Calculated properties

compound  symmetry  functional  atomic volume [Å3/atom]  observed
Al  Im-3m  LDA  16.4  Al (Fm-3m): volume = 16.60 Å³/atom (diffraction)